compound	symmetry	theory	result	lab value
RbTi2P3O12	R-3c, rhombohedral	RPBE	cell parameter a 8.516 Å; unit-cell edge length c 23.994 Å	a = 8.35, c = 23.43 Å (rhombohedral)
Hg3AsS4Cl	P6_3mc, hexagonal	r2SCAN+rVV10	V/N 24.1 A^3/atom	-
alpha-InCuSe2	-	RPBE	V/N 26.4 A^3/atom	volume = 24.24 Å³/atom (diffraction)
B1 RbBr	-	PET-MAD (a learned potential that was trained on r2SCAN), at its own relaxed structure and not DFT's	V/N 41.7 A^3/atom	volume = 40.65 Å³/atom (diffraction)